Relaxed structures from a DFT study of GaAs (F-43m) with Sb on 3.12% of the As sites (6.9×10²⁰ cm⁻³); periodic array of neutral dopants, at the undoped r2SCAN lattice

They can include metastable forms, forms that only their symmetry keeps from distorting, and reference structures, such as a clean host or a free molecule. Many lattices were held, and may come from another functional.

A doped cell (31 As, 32 Ga and 1 Sb atoms), relaxed in r2SCAN on the undoped crystal's lattice:
64
Lattice="11.336 0 0 0 11.336 0 0 0 11.336" pbc="T T T"
Ga 11.333 0.004 0.001
Ga 8.499 2.838 0.001
Ga 5.667 5.671 0.004
Ga 2.831 8.506 0.005
As 1.441 1.42 1.396
As 7.059 1.421 1.397
As 4.25 4.253 1.416
As 9.915 4.279 1.397
As 1.417 7.087 1.419
As 7.083 7.087 1.418
As 4.25 9.919 1.42
As 9.917 9.896 1.395
Ga 2.835 0.002 2.839
Ga 5.662 2.836 2.839
Ga 0.073 2.911 2.761
Ga 2.845 5.68 2.834
Ga 8.5 5.675 2.84
Ga 5.655 8.491 2.836
Ga 11.334 8.502 2.839
Ga 8.426 11.263 2.762
As 4.248 1.42 4.256
Sb 9.917 1.419 4.253
As 1.44 4.277 4.254
As 7.059 4.276 4.254
As 4.25 7.085 4.251
As 9.917 7.088 4.255
As 1.441 9.895 4.256
As 7.06 9.897 4.255
Ga 5.663 0.002 5.672
Ga 2.834 2.836 5.673
Ga 8.426 2.911 5.747
Ga -0.001 5.674 5.671
Ga 5.654 5.682 5.672
Ga 2.848 8.489 5.672
Ga 8.502 8.503 5.673
Ga 0.073 11.264 5.744
As 1.439 1.417 7.113
As 7.059 1.419 7.112
As 4.249 4.255 7.09
As 9.918 4.278 7.112
As 1.418 7.086 7.09
As 7.082 7.089 7.089
As 4.251 9.918 7.09
As 9.92 9.898 7.114
Ga 8.501 0.003 8.509
Ga 5.655 2.838 8.517
Ga 11.333 2.836 8.508
Ga 2.832 5.669 8.507
Ga 8.498 5.682 8.516
Ga 0.002 8.491 8.518
Ga 5.668 8.504 8.507
Ga 2.845 11.335 8.517
As 4.25 1.418 9.92
As 9.916 1.421 9.923
As 1.416 4.254 9.922
As 7.081 4.255 9.922
As 4.248 7.088 9.923
As 9.919 7.085 9.92
As 1.417 9.92 9.924
As 7.082 9.92 9.923
Ga 5.654 0.002 11.327
Ga 2.845 2.836 11.324
Ga -0.001 5.682 11.328
Ga 8.501 8.49 11.325
